monoclinic HfO2 (P21/c) by MACE-MPA-0 (machine-learned potential) -> volume per atom 11.8 Å³ per atom [experimental value: volume 11.53 Å³/atom (diffraction)]
rhombohedral BiI3 (R-3) by PBE+D3(BJ) -> volume per atom 42.2 Å³ per atom [experimental value: volume 42.23 Å³/atom (diffraction)]
Sc3InAlN5 (Imm2) by PBEsol -> volume per atom 11.0 Å³ per atom
GaInS2 (P3m1) by PBE+D3(BJ) -> volume per atom 23.7 Å³ per atom
NiCoSi2 (P2_1) by PBEsol -> volume per atom 10.9 Å³ per atom
rubidium cadmium bromide (RbCdBr3) (Pm-3m) by PET-OMat-S (machine-learned potential) -> volume per atom 34.8 Å³ per atom
epsilon-gallium telluride by rev-vdW-DF2 -> volume per atom 30.9 Å³ per atom [experimental value: GaTe (C2/m): volume 29.94 Å³/atom (diffraction)]
Pt5PdGe3 (Amm2) by PBE -> volume per atom 15.9 Å³ per atom